Computed values

At the r2SCAN+D3(BJ) level, CdSn2ZnO4 (Pmm2) (at 3 GPa) shows a lattice constant a of 5.394 Å, a lattice constant b of 5.460 Å, a lattice constant c of 4.168 Å, a density of 6.482 g/cm³, a mean distance to the nearest neighbour of 2.067 Å and a shortest distance from Sn to its first shell of neighbours of 2.162 Å.
At the PBEsol level, CaZn2P2 (P-3m1) (-1% uniaxial strain along [0001]) shows a lattice constant a of 3.994 Å, a lattice constant c of 6.666 Å, a density of 4.198 g/cm³, a mean distance to the nearest neighbour of 2.506 Å, a shortest distance from Zn to its first shell of neighbours of 2.410 Å and a longest distance from Zn to its first shell of neighbours of 2.490 Å. In the lab, unstrained CaZn2P2 (trigonal P-3m1 Zintl phase) shows a = 4.038, c = 6.836 Å (powder X-ray diffraction refinement).
At the PBE level, MgPbO₂ (P4mm, no. 99) shows a mean electron effective mass of 0.58 m_e.
At the HSE06@PBE level, ZrCl₄ (P2/c, no. 13) ((010)-plane biaxial strain: +1.5%) shows a calculated band gap of 5.19 eV.
According to HSE03, a sheet of HfSn3S7Se has a calculated band gap of 1.28 eV.
According to GFN1-xTB (tight binding), GeSi3 (C2/m) (+1.5% uniaxial strain along [100]) has an energy relative to the unstrained cell of 2.005 meV/atom and a uniaxial stress, positive in tension of 1.899 GPa.
At the MACE-MPA-0 (machine-learned potential) level, PtBi (Pm-3m) shows a volume of 21.8 Å³/atom. Experimentally, PtBi (P63/mmc) has a volume of 22.13 Å³/atom (diffraction).
At the rev-vdW-DF2 level, PbGe2C (R3m) shows a formation energy of 0.68 eV/atom.
According to PBEsol, a free-standing 2D crystal of ScTeCl (under an in-plane biaxial strain of +2%) has an energy relative to the unstrained cell of 5.252 meV/atom and a mean in-plane stress, positive in tension of 0.975 N/m.
According to r2SCAN, Hf₂CH (R3̄m, no. 166) (remark: doubtful: it includes the strain energy of another functional's geometry) has a formation energy of -0.77 eV/atom.
At the WC level, Sb₄O₄SeTe (C2/m, no. 12) (remark: doubtful: the gap is so narrow that the bands may be crossed or inverted) shows a calculated band gap of 0.03 eV.
At the PBE+D3(BJ) level, 1T-PtSe₂ (P3̄m1, no. 164) (under 0.5 GPa) shows a change in volume of -0.774 %.